DFT results

compound, symmetry, method, remark, result, measured
K2PdCl4, P4/mmm, HSE06, -, calculated band gap 3.13 eV, "optical gap = 1.83 eV (single crystal, 8 K, optical absorption)"
GaSbO₄ (gallium antimonate), P3₁21, SevenNet-0 (machine-learned potential), without LO-TO splitting, highest zone-center phonon 803 cm-1, -